compound  space group  functional  result  measured
MgZn2TeO6  #15  r²SCAN shifted to the HSE06 gap  n (E ∥ a, λ = 589 nm) 1.89; refractive index at 589 nm for light polarized along b 1.89; index of refraction at 589 nm for light polarized perpendicular to the ab-plane 1.90  -
Ag2AuAl intermetallic  #129  r2SCAN  C_abs/V of a small sphere in water (400–700 nm) 17 μm²/μm³; C_abs/V of a small sphere in water (700–1350 nm) 2.9 μm²/μm³  -
CaMgSi2O6  #15  r2SCAN  calcium electric field gradient (Vzz) 2.96 ×10²¹ V/m²; (Vxx − Vyy)/Vzz at the Ca site 0.26; Ca NQCC (absolute value) 2.92 MHz; highest zero-field quadrupole resonance frequency of the Ca nuclei 0.622 MHz; magnesium electric field gradient (Vzz) -3.72 ×10²¹ V/m²; (Vxx − Vyy)/Vzz at the Mg site 0.16  field gradient asymmetry = 0.75 (for Mg, by magic-angle-spinning NMR, on a powder)
YAgCdF6 (yttrium silver cadmium fluoride)  #102  r2SCAN  energy separation between the two highest valence bands 0.00 eV  -